DFT results

formula	symmetry	system	functional	result	expt.
orthorhombic LiVO2(SO4)	Pna21	-	r²SCAN+U	density 2.89 g/cm³; energy above competing phases 54 meV/atom	-
triclinic CrTaO2(OH)4	P1	-	r²SCAN	net magnetic moment 0.00 μB/atom	-
tetragonal KMn5O10	I4/m	-	r²SCAN+U	density 4.49 g/cm³; energy above competing phases -10 meV/atom	-
NaCuSe	P4/nmm	-	HSE06	theoretical band gap 1.19 eV	-
tetragonal Cs2MoSe4	I41/a	-	r²SCAN	net magnetic moment 0.00 μB/atom	-
rhombohedral YAgTe2	R-3m	-	r²SCAN	volume 29.3 Å³/atom	-
monoclinic KCaPS4	P21/m	-	PBE	theoretical least direct gap 2.68 eV	-
orthorhombic Nb4MnB5	Cmcm	-	r²SCAN	density 7.32 g/cm³; energy above competing phases 34 meV/atom; cohesive energy 6.73 eV/atom; states at Fermi level 0.23 per eV per atom	-
monoclinic CsRbO	C2/m	gap: HSE06, wavelength: 589, thickness: 500	HSE06 (with r²SCAN's spin-orbit coupling added)	theoretical band gap with spin-orbit coupling 2.09 eV; theoretical excess of the least direct gap over the band gap with spin-orbit coupling 0.02 eV	-
monoclinic Sc2CuSi2	C2/m	-	r²SCAN	formation energy -0.74 eV/atom	-
monoclinic KCrO3F	Cc	-	HSE06	theoretical least direct gap 4.18 eV	-
trigonal MnBr2	P-3m1	-	HSE06	narrowing of the HSE06 gap on aligning the spins 0.62 eV; HSE06 gap with parallel spins 3.95 eV	-
monoclinic FeBrCl	P2/m	element: Fe	PBEsol+U+V	mean U by linear response 5.58 eV; mean V to the ligands by linear response 0.07 eV; d share of the valence-band top by PBEsol+U+V 11 %	-
monoclinic InS	C2/m	-	PBE	volume 30.4 Å³/atom	InS (Pnnm): volume = 23.29 Å³/atom (diffraction)
hexagonal EuNi5H3	P6mm	-	r²SCAN	bulk modulus 127 GPa	-
tetragonal As	I4/mmm	-	PBE	formation energy 0.11 eV/atom	As (yellow): formation enthalpy = 14.6 kJ/mol (relative to grey arsenic)